Simulation summary

LDA run on ordered Si0.5Sn0.5 in I-4m2 finished: N(E) within ~0.2 eV of EF = 0.389 states/eV per atom, average Fermi velocity = 12.69 10⁵ m/s
PBEsol run on Hg2Zn6S7Se in P3m1 finished: formation energy from the elements = -0.61 eV atom⁻¹
N12 run on HfCu6Sb in P4/mmm, cell parameters taken from HfNi6Sb finished: N(E) within ~0.2 eV of EF = 0.390 states/eV per atom
TASK run on PtP in R-3m finished: N(E) within ~0.2 eV of EF = 0.455 states/eV per atom, average Fermi velocity = 7.026 10⁵ m/s
rev-vdW-DF2 run on WVSTe3 in P3m1, spins ferromagnetic finished: volume = 23.3 Å^3/atom
MACE-MPA-0 (machine-learned potential) run on CrCoAl in I4mm (remark: doubtful: it relaxed to a cell whose proportions differ from the given one's by over 8%) finished: formation energy from the elements = -0.18 eV atom⁻¹
SevenNet-l3i5 (machine-learned potential) run on Y3HfO in Pm-3m finished: lowest zone-center optical phonon frequency (negative if imaginary) = 80.04 cm⁻¹
evGW@r2SCAN run on ScGe2InTe5 in P3m1, on the lattice of ScGe2BiTe5 finished: computed direct band gap = 0.907 eV
LDA run on Ga5AlN2As4 in Cm finished: N(E) within ~0.4 eV of EF = 0.039 states/eV per atom
PBEsol run on Ni5GeAs in P4/mmm finished: N(E) within ~0.2 eV of EF = 0.597 states/eV per atom, Voigt–Reuss–Hill shear modulus = 66.25 GPa, Young's modulus E in the Hill approximation = 178.8 GPa, elastic tensor component C11 = 277.4 GPa, elastic tensor component C12 = 135.0 GPa, elastic tensor component C13 = 179.2 GPa
r2SCAN+D3(BJ) run on C2H8FN4O4P in Cc finished: largest H–ligand distance in the first coordination shell = 1.033 Å
HSE06 run on ThTlCuSe3 in Cmcm finished: computed direct band gap = 2.510 eV, median photon energy of the optical transitions = 5.393 eV
HSE06 run on In2SnS5 in P1 finished: volume = 30.5 Å^3/atom
HSE06 run on Mg2Cd2SSe3 in P3m1 finished: elastic tensor component C33 = 82.03 GPa, elastic tensor component C44 = 15.51 GPa, polycrystalline Poisson's ratio ν (Hill average) = 0.351, isotropic aggregate VP = 4.227 km s⁻¹, shear sound speed (polycrystalline) = 2.023 km s⁻¹, Debye temperature from elastic wave velocities = 226.6 K
r2SCAN run on Cs2BaIrO4 in I-4m2 (remark: not the ground state; doubtful) finished: harmonic mean of the directional hole effective masses = 5.880 m_e
rVV10 run on C7H7ClO4 in P-1 finished: volume = 10.0 Å^3/atom; vs experiment: volume = 10.36 Å³/atom (120 K, diffraction)